First-principles data

We ran DFT-PBE on Al4N3F3(100) in #5 (thickness t = 8.2 Å) and found that its valence band maximum below the vacuum level is 4.94 eV.
We ran DFT (r2SCAN) on the (110) face of stishovite (SiO2) (thickness t = 5.9 Å) and found that its valence band maximum below the vacuum level is 8.51 eV. Experiment gives SiO2 (amorphous) an ionisation energy of 9.4 eV.
We ran hybrid DFT (HSE06) on the (001) face of sanmartinite (WZnO4) (thickness t = 7.5 Å) and found that its valence band maximum below the vacuum level is 8.72 eV.
We ran HSE06@PBE on tetragonal ZrO2(100) (thickness t = 7.2 Å) and found that its valence band maximum below the vacuum level is 7.08 eV.
When zinc-blende ZnS(110) in #216 (thickness t = 15.1 Å) is calculated with DFT-PBE, the valence band maximum below the vacuum level is 6.01 eV. When it is measured, the ionisation energy is 7.5 eV ((110) face, photoemission).
We ran HSE06@PBE on ordered Ge0.5Si0.5O2(100) in #65 (thickness t = 9.2 Å) and found that its valence band maximum below the vacuum level is 9.21 eV.
We ran HSE06@PBE on Zn3SO2(110) in #36 (thickness t = 10.2 Å) and found that its valence band maximum below the vacuum level is 7.52 eV.
When a sheet of GeP in C2/m (2 layers) is calculated with PBE+rVV10L (remark: doubtful: the k-mesh, or the interpolation on it, may be too coarse), the valence band maximum below the vacuum level is 4.95 eV.
We ran WC on 3C-SiC(110) in #216 (d_slab = 9.2 Å, hydrogen termination) and found that its valence band maximum below the vacuum level is 5.12 eV.
We ran hybrid DFT (HSE06) on an ultrathin sheet of SnSSe (remark: doubtful) and found that its valence band maximum below the vacuum level is 6.83 eV.
We ran DFT (LDA) on cubic GaN(110) (thickness t = 11.0 Å) and found that its valence band maximum below the vacuum level is 6.04 eV. When GaN (P63mc) is measured, the ionisation energy is 7.5 eV (p-type; sum of electron affinity and band gap).
When AlIn2Sb2As(11-20) in #156 (thickness t = 8.9 Å) is calculated with DFT-PBE, the valence band maximum below the vacuum level is 4.73 eV.
When Ga3AsSb2(100) in #119 (thickness t = 8.5 Å) is calculated with r2SCAN+D4, the valence band maximum below the vacuum level is 4.77 eV.
When a sheet of 1T-SnSe2 in P-3m1 (5 layers) is calculated with DFT (LDA), the valence band maximum below the vacuum level is 6.03 eV.
We ran DFT (r2SCAN) on an ultrathin sheet of Hf3Se5Te and found that its valence band maximum below the vacuum level is 5.64 eV.
We ran DFT-PBEsol on an ultrathin sheet of Si3H (bromine replacing the outermost hydrogen) and found that its valence band maximum below the vacuum level is 5.29 eV.